Simulation summary

YBO₂Se in Cmc2₁, #36 was studied in GW (G₀W₀@r2SCAN), where its computed band gap equals 4.2 eV. Experiment gives YBO2Se (Cmc21) a band gap of 3.45 eV (optical). Within HSE06 hybrid DFT, CaCdCu in P4/nmm is found to have a computed band gap of 0.0 eV. CdZn3S4 in P-4m2 (on the lattice of CdZn3Se4) was studied in HSE06 hybrid DFT, where its computed band gap equals 2.3 eV. When Cd0.25Zn0.75S (alloy, P63mc) is measured, the band gap is 3.2 eV (film, optical absorption). Within HSE12s, FrRbSe₃S in Cm, #8 is found to have a computed band gap of 0.0 eV. MoCu in P63/mmc was studied in DFT (PBEsol), where its computed band gap equals 0.0 eV. RbBeSb in P6̄m2, #187 (using the KBeSb cell parameters) was studied in HSE06 hybrid DFT, where its computed band gap equals 1.4 eV. AlBN₂ in Pmn2₁, #31 (biaxial ε_∥ = -0.5%, (001) plane) was studied in DFT-LDA, where its computed band gap equals 4.2 eV. Within DD-r2SCANH, TlHF₂ in R3̄m, #166 (+1% [0001] uniaxial strain, lateral dimensions fixed) is found to have a computed band gap of 6.9 eV. YGeS in P4/nmm, #129 was studied in DFT (PBEsol), where its computed band gap equals 0.0 eV. Hg3SeTe2 in I-4m2 was studied in optB88-vdW, where its computed band gap equals 0.0 eV. Ba3SSe2 in Immm was studied in DFT (PBEsol), where its computed band gap equals 1.9 eV. Within HSE06 hybrid DFT, ordered Rb₀.₂₅K₀.₇₅AgSe in I4mm, #107 is found to have a computed band gap of 1.4 eV. Cs4BiAsSb4 in Fmm2 (on the lattice of Fr4BiAsSb4) was studied in TPSSh, where its computed band gap equals 0.8 eV. CaIr₂SiP in I4mm, #107 (using the CaCo₂SiP cell parameters) was studied in HSE06 hybrid DFT, where its computed band gap equals 0.0 eV. WAg₃ in Pmmm, #47 was studied in SG4, where its computed band gap equals 0.0 eV. Within PBEsol+DMFT, ordered PdNi₂Zn₀.₅Cd₂.₅ in I4/mmm, #139 (P = 6 GPa) is found to have a computed band gap of 0.0 eV.